First-principles data

We ran MACE-MPA-0 (machine-learned potential) on corundum-type Ti2O3 [R-3c] (+2% biaxial strain in the (10-10) plane) and found that its volume is 10.7 Å³ per atom. When unstrained Ti2O3 (R-3c) is measured, the volume is 10.44 Å³/atom (diffraction). When Ge4SSe3 [Pm, monoclinic] is calculated with rev-vdW-DF2, the mean distance from the Ge site to its 3 nearest neighbours is 2.567 Å. We ran DFT (PBE) on a two-dimensional crystal of zirconium disulphide (+4% uniaxial strain along the shortest lattice vector) and found that its electron affinity is 5.21 eV. We ran DFT-LDA on Mo3Ag [P2/m, monoclinic] and found that its energy of formation is 0.35 eV per atom. When AlBNSb [Pmm2, orthorhombic] is calculated with PET-OMat-S (machine-learned potential), the volume is 15.0 Å³ per atom. We ran HSE06 hybrid DFT on PbFe2TiO6 [R3] (on the lattice of BaFe2TiO6) and found that its net moment is 0.00 μB per atom. When MoCrTe4 [P-6m2, hexagonal] is calculated with rev-vdW-DF2, the lattice constant a is 3.586 Å, the lattice constant c is 13.69 Å, the density is 7.172 g/cm³, the mean distance to the nearest neighbour is 2.710 Å, the shortest distance from Cr to its first shell of neighbours is 2.680 Å and the longest distance from Cr to its first shell of neighbours is 2.680 Å. We ran DFT (PBEsol) on CdHgSSe [R3m, rhombohedral] and found that its lattice constant a is 4.237 Å, its lattice constant c is 20.72 Å, its density is 6.557 g/cm³, its mean distance to the nearest neighbour is 2.561 Å, its shortest distance from S to its first shell of neighbours is 2.527 Å and its longest distance from S to its first shell of neighbours is 2.571 Å. When trigonal Se [P3221] is calculated with DFT-LDA (remark: doubtful: the gap is so narrow that the bands may be inverted), the mean electron mass is 0.05 electron masses. When Ti3VSi2Ge2 [Pmmm] is calculated with DFT-LDA, the volume is 14.1 Å³ per atom. We ran PET-OMat-S (machine-learned potential) on CuGaOTe [R3m, rhombohedral] (at 2 GPa) and found that its volume is 16.3 Å³ per atom. We ran PBE+D3(BJ) on NbPtS4 [P2/m, monoclinic] and found that its energy of formation is -0.64 eV per atom. We ran DFT (PBE) on manganese aluminium boride MAB phase (uniaxial strain ∥ [100]: -2.4%) and found that its volume is 9.0 Å³ per atom. As measured, unstrained Mn2AlB2 (Cmmm) has a volume of 9.35 Å³/atom (diffraction). We ran PBE+D3(BJ) on InB2P3 [P-6m2, hexagonal] and found that its energy of formation is 0.24 eV per atom. We ran rev-vdW-DF2 on stannous sulfide [Imm2, orthorhombic] (biaxial ε_∥ = -2.4%, (010) plane) and found that its highest zone-centre vibration of the computed cell is 103.3 cm⁻¹, its energy relative to the unstrained cell is 14.52 meV/atom and its mean in-plane stress, positive in tension is -4.163 GPa. When Sn2Si3CGe4 [R3m, rhombohedral] (biaxial ε_∥ = -1.5%, (0001) plane) is calculated with DFT (PBE), the lattice constant a is 3.905 Å, the lattice constant c is 49.45 Å, the density is 4.760 g/cm³, the mean distance to the nearest neighbour is 2.355 Å, the shortest distance from C to its first shell of neighbours is 2.205 Å and the longest distance from C to its first shell of neighbours is 2.346 Å. We ran AM05 on cubic caesium lead bromide (+2% equibiaxial strain in (111), other strain components zero) and found that its computed band gap is 1.75 eV. We ran PET-OMAD-S (machine-learned potential) on Ga3NPAs [Imm2, orthorhombic] and found that its bulk modulus is 94 GPa. When niobium(III) nitride [I4_1md, tetragonal] (biaxial ε_∥ = +2%, (100) plane) is calculated with DFT (PBEsol), the computed smallest direct gap is 0.527 eV. We ran PET-MAD-S 1.6 (machine-learned potential) on Sc7InN8 [Cmmm] and found that its shear modulus (Hill average) is 151.4 GPa, its Young's modulus (Hill average) is 360.5 GPa, its Poisson's ratio (Hill average) is 0.190, its longitudinal speed of sound in a polycrystal is 8.975 km/s, its transverse speed of sound in a polycrystal is 5.551 km/s and its elastic Debye temperature is 809.0 K. We ran DFT (PBE) on Co4NbZrSi4 [C2/m, monoclinic] and found that its volume is 13.3 Å³ per atom. We ran r2SCAN meta-GGA on HfWO5 [C2] (+2.4% biaxial strain in the (100) plane) and found that its energy relative to the unstrained cell is 11.37 meV/atom and its mean in-plane stress, positive in tension is 6.367 GPa. When Ti2CN [C2/m, monoclinic] (C2/m ordering) is calculated with DFT (PBEsol), the energy of formation is -1.48 eV per atom. When Pd3AuSn2 [P-3m1, trigonal] (uniaxial strain ∥ [1-100]: +1%) is calculated with PW91, the computed band gap is 0.00 eV.